Calculated properties

tetragonal OsO4 (I-42m), under 4 GPa pressure
functional: HSE06+D3
calculated smallest direct gap: 4.539 eV

trigonal GaAl2P2As (P3m1)
functional: HSE06
calculated smallest direct gap: 2.531 eV

trigonal Ce2N2S (P-3m1), keeping the Ce2N2Se lattice
functional: MGGAC
calculated smallest direct gap: 1.313 eV

tetragonal AgSc2AsSe2 (I-4m2), uniaxial [100] strain of +1%
functional: optB86b-vdW
calculated smallest direct gap: 1.453 eV

tetragonal Hf2ZrSiO8 (I-42m), keeping the Hf2ZrGeO8 lattice
functional: HSE06
calculated smallest direct gap: 5.835 eV

tetragonal SrBrI (P4/nmm)
functional: evGW0@r2SCAN
calculated smallest direct gap: 6.124 eV
measured: SrBrI (Pnma): optical gap = 5.7 eV (78 K)

tetragonal ordered Mg0.5Hg0.5GeAs2 (I-4), uniaxial [001] strain of -2.4%
functional: HSE06
calculated smallest direct gap: 0.612 eV
energy relative to the unstrained cell: 2.176 meV/atom
uniaxial stress, positive in tension: -1.127 GPa

chalcopyrite CuInS2 (I-42d)
functional: HSEsol
calculated smallest direct gap: 1.111 eV
measured: band gap = 1.53 eV (bulk)

orthorhombic GaO (Imm2)
functional: r2SCAN
calculated smallest direct gap: 2.101 eV

monoclinic ordered Cs2Se0.5S2.5 (Cm)
functional: HSE06
calculated smallest direct gap: 2.305 eV

Bi2Sb2SSeTe4 (Cm), -1% uniaxial strain along [001]
functional: rVV10
calculated smallest direct gap: 0.286 eV

tetragonal Rb2MgH4 (I4/mmm)
functional: evGW@r2SCAN
calculated smallest direct gap: 6.797 eV

trigonal ordered Mg0.375Cd0.125Zn0.5Te (P3m1)
functional: r2SCAN
calculated smallest direct gap: 1.516 eV

monoclinic HfSn2S5Se (Cm), uniaxial [001] strain of -4.5%
functional: GW (G0W0@PBE)
calculated smallest direct gap: 1.638 eV

tetragonal BeS (P4/nmm)
functional: r2SCANh
calculated smallest direct gap: 4.341 eV

orthorhombic CsCuCdS2 (Cmme)
functional: HSE06
calculated smallest direct gap: 3.468 eV